DFT results

Experiment gives V3As (Pm-3n) a = 4.75 Å (A15). Calculations on A15 V₃As with r2SCAN yield a lattice parameter along the a axis of 4.710 angstrom, a density of 7.240 g cm⁻³, an average nearest-neighbour interatomic distance of 2.424 angstrom and a mean interatomic distance between arsenic and its 12 nearest neighbouring atoms of 2.633 angstrom.
Experiment gives TaS2 (P63/mmc) a = 3.34 Å (2H). With rVV10, we obtain for 2H-tantalum disulfide a lattice parameter along the a axis of 3.361 angstrom and a c of 12.15 angstrom.
Calculations on cobalt replacing ruthenium in Al₄Ni₂RhRu (space group P4/mmm) (1 out of 4) with r2SCAN yield a lattice parameter along the a axis of 4.129 angstrom, a c of 5.852 angstrom, an average distance from the dopant site to its 8 nearest neighbors of 2.491 angstrom and a per-atom volume change ΔV/V_0 of -0.601 %.
With r2SCAN, we obtain for Ga₆CuPd₅ (space group Cmmm) a lattice parameter along the a axis of 4.333 angstrom, a lattice constant b of 13.07 angstrom, a c of 6.098 angstrom, a density of 9.755 g cm⁻³, an average nearest-neighbour interatomic distance of 2.641 angstrom and a shortest nearest-neighbor distance of 2.630 angstrom.
When Al2Ru (Fddd) is measured, a = 8.011, b = 4.716, c = 8.788 Å (orthorhombic TiSi2 type, ceramic, powder XRD, on the paper's own axes). With r2SCAN, we obtain for Al₂Ru (space group Fddd) a lattice parameter along the a axis of 4.707 angstrom, a lattice constant b of 7.980 angstrom and a c of 8.783 angstrom.
Calculations on Al₂InBP₄ (space group Pm) with r2SCAN yield a lattice parameter along the a axis of 6.592 angstrom, a lattice constant b of 3.766 angstrom and a c of 6.657 angstrom.
Calculations on P substituting for Te (next to 3 Hg and 1 Mg) in MgHg2STe2 (space group Cm) (1 in 12) with r2SCAN yield a lattice parameter along the a axis of 14.73 angstrom, a lattice constant b of 4.398 angstrom, a c of 6.283 angstrom, an average distance from the dopant site to its 4 nearest neighbors of 2.485 angstrom and a per-atom volume change ΔV/V_0 of -1.972 %.
Calculations on Zn₃CuSc₃Si₂ (space group P-62m) with r2SCAN yield a lattice parameter along the a axis of 6.447 angstrom, a c of 4.055 angstrom, a density of 5.128 g cm⁻³, an average nearest-neighbour interatomic distance of 2.583 angstrom and a mean interatomic distance between zinc and its 12 nearest neighbouring atoms of 2.823 angstrom.
Calculations on SnAuBa (space group Imm2) with r2SCAN yield a lattice parameter along the a axis of 4.989 angstrom, a lattice constant b of 8.258 angstrom and a c of 8.556 angstrom.
With PBEsol, we obtain for GaMn₂Mo (space group P4/mmm) a lattice parameter along the a axis of 2.973 angstrom and a c of 5.640 angstrom.
Calculations on GaCoFe (space group I4mm) with PBEsol yield a lattice parameter along the a axis of 2.840 angstrom and a c of 8.579 angstrom.
Calculations on Hg₃SnS₄ (space group P-43m) with r2SCAN yield a lattice parameter along the a axis of 6.060 angstrom, a density of 6.333 g cm⁻³, an average nearest-neighbour interatomic distance of 2.606 angstrom and a mean interatomic distance between mercury and its 4 nearest neighbouring atoms of 2.587 angstrom.
Calculations on Ba2InGaO5 (space group Ima2) with PBEsol yield a lattice parameter along the a axis of 15.45 angstrom, a lattice constant b of 6.115 angstrom and a c of 5.913 angstrom.
Calculations on calcium replacing gold (next to 10 Au and 2 Sn) in ζ′-SnAu₅ (1 out of 20) with PBEsol yield a lattice parameter along the a axis of 5.145 angstrom, a c of 14.35 angstrom, an average distance from the dopant site to its 12 nearest neighbors of 3.006 angstrom and a per-atom volume change ΔV/V_0 of 2.013 %.
With r2SCAN, we obtain for lead replacing antimony in Ti₃Sb (space group I4/mmm) (1 out of 9) a lattice parameter along the a axis of 4.068 angstrom, a c of 8.674 angstrom, an average distance from the dopant site to its 12 nearest neighbors of 2.977 angstrom and a per-atom volume change ΔV/V_0 of 0.451 %.
With r2SCAN, we obtain for Cu₂IrMg (space group P4/mmm) a lattice parameter along the a axis of 3.776 angstrom and a c of 3.730 angstrom.
Calculations on antimony replacing tellurium (site 2 of 3) in Pb₆SSe₂Te₃ (space group P1) (1 out of 6) with PBEsol yield a lattice parameter along the a axis of 4.376 angstrom, a lattice constant b of 7.595 angstrom, a c of 11.68 angstrom, an average distance from the dopant site to its 6 nearest neighbors of 3.100 angstrom and a per-atom volume change ΔV/V_0 of -1.380 %.
When ZrS2 (hexagonal, P-3m1) is measured, the density is 3.82 g/cm³ (theoretical density). Calculations on zirconium disulfide (space group R-3m) with HSE06+D3 yield a lattice parameter along the a axis of 3.663 angstrom, a c of 18.40 angstrom, a density of 3.619 g cm⁻³, an average nearest-neighbour interatomic distance of 2.556 angstrom and an avg. interlayer spacing of 6.132 angstrom.
With PBEsol, we obtain for copper replacing ruthenium (site 1 of 4) in Co₃Ir₅Ru₄ (space group P3m1) (8.33% Cu-doped) a lattice parameter along the a axis of 2.673 angstrom, a c of 25.17 angstrom, an average distance from the dopant site to its 12 nearest neighbors of 2.628 angstrom and a per-atom volume change ΔV/V_0 of -0.258 %.
Calculations on niobium replacing lead in α-lead(II) oxide (space group P4/nmm) (1 out of 16) with r2SCAN+rVV10 yield a lattice parameter along the a axis of 3.998 angstrom, a c of 4.825 angstrom, an average distance from the dopant site to its 4 nearest neighbors of 1.955 angstrom and a per-atom volume change ΔV/V_0 of -3.035 %.
Calculations on molybdenum replacing ruthenium in PtRuTa₂ (space group I4/mmm) (1 out of 8) with r2SCAN yield a lattice parameter along the a axis of 4.087 angstrom, a c of 7.678 angstrom, an average distance from the dopant site to its 12 nearest neighbors of 2.868 angstrom and a per-atom volume change ΔV/V_0 of 0.620 %.
When Al2Sc (Fd-3m) is measured, a = 7.58 Å (Cu2Mg type). Calculations on C15 Al₂Sc with r2SCAN yield a lattice parameter along the a axis of 7.556 angstrom.
Calculations on Al₂ZnY₃ (space group P4/mmm) with r2SCAN yield a lattice parameter along the a axis of 3.552 angstrom and a c of 11.01 angstrom.
With r2SCAN, we obtain for palladium replacing ruthenium in IrRuYSi₂ (space group I-4m2) (20% Pd-doped) a lattice parameter along the a axis of 4.096 angstrom, a c of 9.815 angstrom, an average distance from the dopant site to its 4 nearest neighbors of 2.459 angstrom and a per-atom volume change ΔV/V_0 of 0.102 %.
Calculations on InCa₃NSb₂ (space group Immm) with r2SCAN yield a lattice parameter along the a axis of 4.615 angstrom, a lattice constant b of 4.727 angstrom and a c of 15.92 angstrom.
Calculations on lead replacing antimony (6-fold site) in LaSb₅O₁₂ (space group R-3m) (1 out of 10) with r2SCAN yield a lattice parameter along the a axis of 7.345 angstrom, a c of 16.64 angstrom, an average distance from the dopant site to its 6 nearest neighbors of 2.147 angstrom and a per-atom volume change ΔV/V_0 of 1.799 %.
Calculations on zirconium replacing yttrium in Al₂Cu₃Y (space group Cmmm) (1 out of 6) with r2SCAN yield a lattice parameter along the a axis of 5.222 angstrom, a lattice constant b of 8.692 angstrom, a c of 4.090 angstrom, an average distance from the dopant site to its 18 nearest neighbors of 3.138 angstrom and a per-atom volume change ΔV/V_0 of -1.226 %.
With r2SCAN, we obtain for Ge substituting for Au in L10 AuCu (space group P4/mmm) (25% Ge) a lattice parameter along the a axis of 2.832 angstrom, a c of 3.593 angstrom, an average distance from the dopant site to its 12 nearest neighbors of 2.738 angstrom and a per-atom volume change ΔV/V_0 of -0.824 %.
Calculations on iron distannide (space group Fmmm) with PBEsol yield a lattice parameter along the a axis of 5.246 angstrom, a lattice constant b of 9.101 angstrom and a c of 9.118 angstrom.
Calculations on arsenic replacing oxygen (site 3 of 3) in MoInO₄F (space group C2/m) (1 out of 16) with HSE06 yield a lattice parameter along the a axis of 9.266 angstrom, a lattice constant b of 7.135 angstrom, a c of 9.118 angstrom, an average nearest-neighbor distance at the doped site of 2.451 angstrom and a per-atom volume change ΔV/V_0 of 3.676 %.
Experimentally, CuYS2 (Pnma) has a = 13.453, b = 3.981, c = 6.291 Å (diffraction, on the paper's own axes). With HSE06, we obtain for CuYS₂ (space group Pnma) a lattice parameter along the a axis of 13.45 angstrom, a lattice constant b of 3.963 angstrom, a c of 6.257 angstrom, a density of 4.312 g cm⁻³, an average nearest-neighbour interatomic distance of 2.405 angstrom and a shortest nearest-neighbor distance of 2.303 angstrom.
Calculations on Lu₂SiCl₂ (space group C2/m) with rev-vdW-DF2 yield a lattice parameter along the a axis of 6.749 angstrom, a lattice constant b of 3.928 angstrom, a c of 9.444 angstrom, a density of 6.127 g cm⁻³, an average nearest-neighbour interatomic distance of 2.741 angstrom and a mean interatomic distance between silicon and its 6 nearest neighbouring atoms of 2.755 angstrom.